According to DFT (r2SCAN), the point defect C<sub>P</sub> (6-fold site) in MgV<sub>6</sub>P<sub>4</sub> in P-6m2, #187 (site fraction 1/12) has a unit cell dimension a of 7.168 Å, a c of 3.263 Å, a ⟨d<sub>NN</sub>⟩ (dopant site, 6-fold coordination) of 2.248 Å and a ΔV/V (per-atom volumes) of -1.893 %.

According to DFT (r2SCAN), the point defect Cd<sub>Ag</sub> in CaAgBi in Cmc2<sub>1</sub>, #36 (site fraction 1/8) has a unit cell dimension a of 4.863 Å, a b of 8.527 Å, a c of 7.788 Å, a ⟨d<sub>NN</sub>⟩ (dopant site, 7-fold coordination) of 3.124 Å and a ΔV/V (per-atom volumes) of 1.119 %.

At the DFT (r2SCAN) level, double perovskite La<sub>2</sub>ZnPtO<sub>6</sub> shows a unit cell dimension a of 5.590 Å, a b of 5.701 Å, a c of 9.700 Å, a calculated density of 8.336 g/cm³, a mean distance to the closest neighbouring atom of 2.108 Å and a lattice parameter β (conventional cell) of 125.2 deg. In the lab, it shows a = 5.594, b = 5.688 Å (X-ray powder Rietveld, on the paper's own axes).

According to DFT (PBEsol), C38-type manganese aluminum germanide has a unit cell dimension a of 3.849 Å and a c of 5.822 Å. In the lab, it shows a = 3.914, c = 5.933 Å (Cu2Sb type).

According to DFT (PBEsol), ordered PbSe<sub>0.75</sub>Te<sub>0.25</sub> in Imm2, #44 has a unit cell dimension a of 6.202 Å, a b of 12.38 Å, a c of 6.202 Å, a calculated density of 8.324 g/cm³, a mean distance to the closest neighbouring atom of 3.053 Å and a minimum interatomic distance of 2.992 Å.

At the DFT (r2SCAN) level, the point defect Pb<sub>Ga</sub> (site 1 of 2) in ordered Ga<sub>0.6</sub>Al<sub>0.4</sub>N in Imm2, #44 (site fraction 1/15) shows a unit cell dimension a of 3.166 Å, a b of 15.87 Å, a c of 4.476 Å, a ⟨d<sub>NN</sub>⟩ (dopant site, 4-fold coordination) of 2.242 Å and a ΔV/V (per-atom volumes) of 2.358 %.

At the DFT (PBEsol) level, Zr substituting for Hf (18-fold site) in Hf2Fe12P7 in P-6 (1 in 4) shows a unit cell dimension a of 8.735 Å, a c of 3.540 Å, a ⟨d<sub>NN</sub>⟩ (dopant site, 18-fold coordination) of 2.893 Å and a ΔV/V (per-atom volumes) of 0.157 %.

At the DFT (r2SCAN) level, the point defect Zn<sub>Mg</sub> in Sr<sub>2</sub>MgAg in P4/mmm, #123 (site fraction 1/8) shows a unit cell dimension a of 3.987 Å, a c of 8.197 Å, a ⟨d<sub>NN</sub>⟩ (dopant site, 14-fold coordination) of 3.740 Å and a ΔV/V (per-atom volumes) of -1.384 %.

At the DFT (r2SCAN) level, Ti5Nb3N8 in P-1 shows a unit cell dimension a of 3.037 Å, a b of 5.270 Å and a c of 10.13 Å.

At the DFT (r2SCAN) level, SrAsH in R3m, #160 shows a unit cell dimension a of 4.763 Å and a c of 10.25 Å.

At the DFT (r2SCAN) level, CaCr<sub>2</sub>O<sub>6</sub> in C2/m, #12 shows a unit cell dimension a of 10.47 Å, a b of 3.724 Å, a c of 6.770 Å, a calculated density of 3.120 g/cm³, a mean distance to the closest neighbouring atom of 1.773 Å and a lattice parameter β (conventional cell) of 104.6 deg.

According to DFT (r2SCAN), MoRuCoAl9 in R3 has a unit cell dimension a of 4.848 Å and a c of 25.49 Å.

According to DFT (r2SCAN), IrNi8 in I4/mmm has a unit cell dimension a of 7.483 Å and a c of 3.552 Å.

At the hybrid DFT (HSE06) level, bismuth tungsten oxide in Aea2, #41 shows a unit cell dimension a of 5.491 Å, a b of 16.68 Å and a c of 5.544 Å. In the lab, Bi2WO6 (Aea2) shows a = 5.461 Å (nanostructure, powder XRD, on the paper's own axes).

At the DFT (r2SCAN) level, the point defect Ru<sub>Ir</sub> in V<sub>6</sub>IrAl in Pm-3, #200 (site fraction 1/4) shows a unit cell dimension a of 4.758 Å, a ⟨d<sub>NN</sub>⟩ (dopant site, 12-fold coordination) of 2.650 Å and a ΔV/V (per-atom volumes) of -0.145 %.

According to r²SCAN+rVV10, the point defect Br<sub>Te</sub> (6-fold site) in Te<sub>4</sub>O<sub>9</sub> in R-3, #148 (site fraction 1/8) has a unit cell dimension a of 9.418 Å, a c of 14.30 Å, a ⟨d<sub>NN</sub>⟩ (dopant site, 6-fold coordination) of 1.966 Å and a ΔV/V (per-atom volumes) of 1.345 %.